Calculations on zinc germanium dinitride in Pna2₁ (fixed ZnSiN₂ cell) with revPBE+D3(BJ) yield a mean electron effective mass of 0.24 m_e.
Calculations on hafnium(III) chloride in P3̄1m with DFT (LDA) yield a density of states at the Fermi level of 0.729 states/eV per atom.
With DFT-HSE06, we obtain for an atomically thin sheet of HfPtSe₂Te₂ (remark: doubtful) an ionization energy of 5.15 eV.
With DFT-PBE, we obtain for Sr2NiGe3 in Pnnm a largest spin moment on one atom of 0.000 μB.
Calculations on YScAlN₃ in P3m1 with PET-OMat-S (machine-learned potential) yield a formation energy of -1.52 eV/atom.
Calculations on WReSe₃Te in P3m1 (pressure: 6 GPa) with rev-vdW-DF2 yield a density of states within about 0.2 eV of the Fermi level of 0.588 states/eV per atom.
With DFT-PBE, we obtain for PdCo in R3̄m (remark: not the ground state) a density of states within about 0.4 eV of the Fermi level of 1.567 states/eV per atom and a largest spin moment on one atom of 1.995 μB. As measured, PdCo (alloy, Fm-3m) has an ordered moment of 2 μB (for Co, neutron diffuse scattering).
Calculations on CuCo2AlO4 in C2/m with DFT-PBEsol (remark: doubtful: it includes the strain energy of another functional's geometry) yield a formation energy of -1.09 eV/atom.
Calculations on an atomically thin sheet of Sb₂SeTe₂ (in-plane strain: +0.75%, biaxial) with DFT-PBEsol yield a mean electron effective mass of 0.10 m_e.
With DFT-PBE, we obtain for Ge₁₁C in P3m1 a formation energy of 0.25 eV/atom.
With DFT-PBEsol, we obtain for chalcopyrite copper aluminum sulfide in I4̄2d a hole mass (harmonic mean over directions) of 0.636 m_e. Experimentally, CuAlS2 (I-42d) has a hole mass of 1.1 m_e (single crystal, heavy holes, topmost valence band V1, from exciton translation mass 1.0-1.3, exciton reflectivity analysis).
Calculations on ordered Mg₀.₅Cd₀.₅Te in R3m with DFT-PBE yield an energy relative to the Cm structure of -2.60 meV/atom.
With vdW-DF2, we obtain for RuCuAl in F4̄3m ((111)-plane biaxial strain: -3%) a lowest optical phonon at the zone centre (negative if imaginary) of 178.1 cm⁻¹.
Calculations on lutetium oxide fluoride in R3̄m with DFT-PBEsol yield a volume of 12.3 Å³/atom.
With SevenNet-l3i5 (machine-learned potential), we obtain for VNi₃N in Pm3̄m a shear modulus (Hill average) of 42.75 GPa, a Young's modulus (Hill average) of 121.0 GPa, an elastic constant C11 of 304.5 GPa, an elastic constant C12 of 205.9 GPa, an elastic constant C44 of 38.88 GPa and a Poisson's ratio (Hill average) of 0.415.
Calculations on ordered In₀.₅Al₀.₅As in P3m1 (+1.2% [0001] uniaxial strain) with optB88-vdW yield a calculated smallest direct gap of 0.433 eV.